Simulation summary

Calculations on In2Cd3SnO8 (Cm) with SevenNet-0 (machine-learned potential) yield a volume of 14.9 Å³ per atom.
Calculations on Br7IPb4 (Cm, monoclinic) with AM05 yield a volume of 38.5 Å³ per atom.
Calculations on As2MgSn (R3m, rhombohedral) with DFT (PBE) yield a volume of 29.2 Å³ per atom.
Calculations on GaO6Y3 (Cmc2_1, orthorhombic) with DFT (PBEsol) yield a volume of 13.0 Å³ per atom.
Calculations on O8RuV3 (Cmmm, orthorhombic) (-1% [001] uniaxial strain) with DFT (PBE) (remark: doubtful) yield a volume of 10.0 Å³ per atom.
With PET-OMat-S+D3(BJ) (machine-learned potential), we obtain for Ca3Ag3As2P (P3) a volume of 20.2 Å³ per atom.
Calculations on TiCu (P-6m2) (at 2.5 GPa) with DFT (PBEsol) yield a volume of 13.5 Å³ per atom. In the lab, TiCu (P4/mmm) at ambient pressure shows a volume of 14.08 Å³/atom (diffraction).
Calculations on YPtSb (F-43m) with SevenNet-l3i5+D3(BJ) (machine-learned potential) yield a volume of 23.4 Å³ per atom. Experimentally, it has a volume of 23.05 Å³/atom (diffraction).
With PET-OMat-S (machine-learned potential), we obtain for Co3Pd3Sb2 (P4mm, tetragonal) a volume of 14.8 Å³ per atom.
With DFT-LDA, we obtain for CSi (P3m1, trigonal) (under an applied pressure of 0.5 GPa) a volume of 10.4 Å³ per atom. Experimentally, CSi (27-layer polytype, R3m) at ambient pressure has a volume of 10.34 Å³/atom (diffraction).
With DFT (PBE), we obtain for CdIn2Se4 (I-4m2, tetragonal) a volume of 26.1 Å³ per atom.
Calculations on double perovskite Ba2NbO6Y (+0.5% equibiaxial strain in (111)) with PET-MAD-S 1.6+D3(BJ) (machine-learned potential) yield a volume of 15.1 Å³ per atom. Experimentally, unstrained Ba2NbO6Y (Fm-3m) has a volume of 14.99 Å³/atom (diffraction).
Calculations on hexagonal GeO2 (under an applied pressure of 1.5 GPa) with DFT (PBEsol) yield a volume of 13.1 Å³ per atom. In experiments on GeO2 (P3221) at ambient pressure, the volume is 13.53 Å³/atom (diffraction).
Calculations on As3Ga2In (Pm, monoclinic) (ordered, space group Pm, 44% unlike pairs) with DFT (PBEsol) yield a volume of 24.5 Å³ per atom.
Calculations on Nb2Se3Te (P-3m1, trigonal) (ordered, space group P-3m1, 20% unlike pairs) with PBE+D3(BJ) yield a volume of 21.5 Å³ per atom.
Calculations on Nb3P (I-42m, tetragonal) (under an applied pressure of 10 GPa) with r2SCAN meta-GGA yield a volume of 15.8 Å³ per atom.
With DFT (PBE), we obtain for AsNiSe (P2_13, cubic) (under an applied pressure of 4 GPa) a volume of 16.3 Å³ per atom. As measured, AsNiSe (P213) at ambient pressure has a volume of 16.66 Å³/atom (diffraction).
Calculations on Rb2KBiF6 (Fm-3m) with PET-OMat-S (machine-learned potential) yield a volume of 22.4 Å³ per atom. Measurements on Rb2KBiF6 (Fm-3m) find a volume of 20.56 Å³/atom (diffraction).
Calculations on AlAs2HfTl (P-4m2, tetragonal) with PET-OMat-S (machine-learned potential) yield a volume of 27.7 Å³ per atom.
With DFT (PBEsol), we obtain for Mo3N8Ta4W (C2/m, monoclinic) (+1.5% equibiaxial strain in (010)) a volume of 10.4 Å³ per atom.
With DFT (PBEsol), we obtain for cassiterite (O2Sn) a volume of 12.2 Å³ per atom. Measurements on it find a volume of 11.92 Å³/atom (diffraction).
Calculations on HfCoNiSi2 (I-4m2) (-1.5% biaxial strain in the (100) plane) with DFT (PBEsol) yield a volume of 12.9 Å³ per atom.
Calculations on S2Sn (Fd-3m, cubic) with r2SCAN+rVV10 yield a volume of 23.1 Å³ per atom.
With DFT (PBEsol), we obtain for GeO8SiTi2 (Imm2, orthorhombic) a volume of 9.5 Å³ per atom.